Zn₄SSe₂Te(11-20) surface (space group P3m1), 10.0 Å thin film / HSE06@PBE / calculated lowest direct bandgap 2.541 eV
zinc-blende AlP(110) surface, 11.7 Å thin film / revPBE+D3(BJ) / calculated lowest direct bandgap 1.761 eV [measured: bulk AlP (F-43m): smallest direct gap 3.62 eV (experimental value from Madelung's handbook)]
rutile-type SiO₂(110) surface, 5.9 Å thin film / HSE06@PBE / calculated lowest direct bandgap 6.248 eV [measured: bulk SiO2 (P42/mnm): optical gap 8.75 eV (single crystal, 290 K, optical absorption threshold)]
CaPbTe2 (space group R-3m) / PBEsol / calculated lowest direct bandgap 1.396 eV
AlIn₂Sb₃(11-20) surface (space group P3m1), 9.1 Å thin film / HSE06@PBE / calculated lowest direct bandgap 1.530 eV
Ge₃Sn(11-20) surface (space group P3m1), 8.3-Å-thick slab passivated with hydrogen / r²SCAN+SOC / calculated lowest direct bandgap 1.448 eV
AlInCdO₄(11-20) surface (space group R3m), 5.0 Å thin film / HSE06 / calculated lowest direct bandgap 2.264 eV
ilmenite-type LiNbO3 (space group R-3), (0001) surface, 18.9 Å film / PBEsol / calculated lowest direct bandgap 3.993 eV [measured: bulk LiNbO3 (R3c): smallest direct gap 4.12 eV (optical absorption)]
In₂CS (space group P3m1) / HSE06 / calculated lowest direct bandgap 0.495 eV
ZnMgS₂(11-20) surface (space group R3m), 5.8 Å thin film / PBE / calculated lowest direct bandgap 2.838 eV
SnGeS₂Se₂ (space group Pm) / HSE06@PBE / calculated lowest direct bandgap 0.968 eV
Ga₃As₂Bi(100) surface (space group I-4m2), 8.5 Å thin film / PBEsol+D3(BJ) / calculated lowest direct bandgap 0.284 eV
Cs₃HF₂(001) surface (space group Immm), 6.4 Å thin film / HSE06@PBE / calculated lowest direct bandgap 4.039 eV
GeSc₂Se₂Te₂(010) surface (space group Imm2), 8.5 Å thin film / HSEsol / calculated lowest direct bandgap 1.402 eV
cubic Ag₂O (space group Pn-3m) / PBE+D3(BJ) (remark: doubtful: the gap is so narrow that the bands may be crossed or inverted) / calculated lowest direct bandgap 0.038 eV [measured: band gap 1.2 eV (300 K)]
wurtzite InP(10-10) surface (space group P6₃mc), 10.8 Å thin film / PBE+D3 / calculated lowest direct bandgap 0.987 eV [measured: InP (P63mc): band gap 1.42 eV (nanostructure, 300 K, photoluminescence)]
AlN (space group Fm-3m), (110) surface, 5.7 Å film / HSE06 / calculated lowest direct bandgap 1.955 eV [measured: AlN (F-43m): smallest direct gap 5.93 eV (film, spectroscopic ellipsometry)]
Al₃P₂As(010) surface (space group Imm2), 5.9 Å thin film / HSE06@PBE / calculated lowest direct bandgap 1.308 eV
Ruddlesden-Popper PbBa₂O₄ (space group I4/mmm) / WC / calculated lowest direct bandgap 1.775 eV
InGaAlP3 (space group P3m1), (11-20) surface, 5.9 Å film / HSE06@PBE / calculated lowest direct bandgap 1.381 eV
SnHfSr₂O₆ (space group I4/m) / HSE06 / calculated lowest direct bandgap 6.340 eV
Al₃YN₄(11-20) surface (space group P3m1), 8.2 Å thin film / HSE06 / calculated lowest direct bandgap 3.155 eV
Fe₂PAsSe₆ (space group Cm), two-dimensional (2D) nanosheet, 1 monolayer / optB88-vdW / calculated lowest direct bandgap 0.294 eV
beta-SiC(110) surface, 12.3-Å-thick slab passivated with hydrogen / PBEsol / calculated lowest direct bandgap 1.694 eV [measured: bulk SiC (cubic, F-43m): smallest direct gap 6.0 eV (300 K)]
CdCl2 (space group R-3m), sheet, 2 layers / rVV10 / calculated lowest direct bandgap 3.438 eV [measured: bulk CdCl2 (R-3m): band gap 6.4 eV (single crystal, near-normal-incidence reflectance)]
rock-salt SrTe(110) surface, 11.9 Å thin film / r2SCAN / calculated lowest direct bandgap 1.820 eV [measured: bulk SrTe (Fm-3m): smallest direct gap 3.6 eV (optical spectroscopy)]
CdI2-type HfSe₂, two-dimensional (2D) nanosheet, 2-layer slab / PBE0@PBE / calculated lowest direct bandgap 3.060 eV [measured: bulk HfSe2 (1T, P-3m1): smallest direct gap 2.02 eV (reflectivity)]
AlGaB₂N₄ (space group Cm) / PBE / calculated lowest direct bandgap 4.015 eV
HfSSe (space group C2/m) / r²SCAN+D3(BJ) / calculated lowest direct bandgap 0.942 eV
CaTe, (110)-cut slab, ~9 Å thick, outermost Ca replaced by Mg / HSE06 / calculated lowest direct bandgap 1.622 eV
Bi₃Sb₃Se₄Te₅ (space group Cm), two-dimensional (2D) nanosheet, 2-layer slab / r²SCAN+D3(BJ)-ATM / calculated lowest direct bandgap 0.614 eV
Al₂GaPAs₂(11-20) surface (space group P3m1), 5.9 Å thin film / HSE06@PBE / calculated lowest direct bandgap 1.106 eV